formula, symmetry, lab value, theory, remark, result
Ba3Cr2O8 (barium chromate(V)), "R-3m, rhombohedral", "volume = 15.68 Å³/atom (296 K, diffraction)", r2SCAN0, -, atomic volume 15.5 Å3/atom
Li2B4O7 (LTB), "I4_1cd, tetragonal", -, "r2SCAN, Reuss's bound, as under hydrostatic pressure", -, bulk modulus K 40 GPa
spherocobaltite (cobalt(II) carbonate), -, "bulk modulus = 125 GPa (calcite structure, powder, 300 K, high-pressure energy-dispersive XRD)", HSEsol, -, bulk modulus K 142 GPa
RbSb, P212121, "formation enthalpy = -100 kJ/mol (298.15 K, National Bureau of Standards selected value)", BEEF-vdW, -, ΔEf -0.46 eV per atom
NiWO4 (nickel(II) tungstate), "P2/c, monoclinic", "highest zone-centre phonon = 891 cm⁻¹ (wolframite, monoclinic, powder, Raman)", vdW-DF-cx, without LO-TO splitting, top zone-centre optical mode 826 cm-1
Y5Si3, "P6_3/mcm, hexagonal", -, r2SCAN+D4, -, ΔEf -0.79 eV per atom
antifluorite dipotassium oxide, -, a = 6.449 Å (antifluorite), revTPSS, -, cell length a 6.415 Å
InBr3 (indium(III) bromide), "C2/m, monoclinic", "a = 6.646, b = 11.641, c = 6.633 Å (diffraction, on the paper's own axes)", HSE06+D3, -, cell length a 6.680 Å; unit-cell edge length b 11.563 Å; lattice constant c 6.607 Å; lattice angle β 108.68 degrees
tetragonal tungsten disilicide, -, "C33 = 552.3 GPa, C44 = 211.6 GPa, C66 = 217.5 GPa", r2SCAN+D3, -, single-crystal elastic constant C33 608 GPa; single-crystal elastic constant C44 229 GPa; single-crystal elastic constant C66 228 GPa
K3SbS4 (potassium thioantimonate), "Cmc2_1, orthorhombic", "a = 10.731, b = 11.279, c = 7.709 Å (powder, 295 K, synchrotron X-ray diffraction, on the paper's own axes)", LAK, -, cell length a 10.693 Å; unit-cell edge length b 11.388 Å; lattice constant c 7.697 Å
cubic CABB, -, -, RPBE, the highest polar mode's, TO(Γ) frequency 110 cm-1
fluorite-type praseodymium dihydride, -, volume = 13.80 Å³/atom (diffraction), vdW-DF2, -, atomic volume 15.1 Å3/atom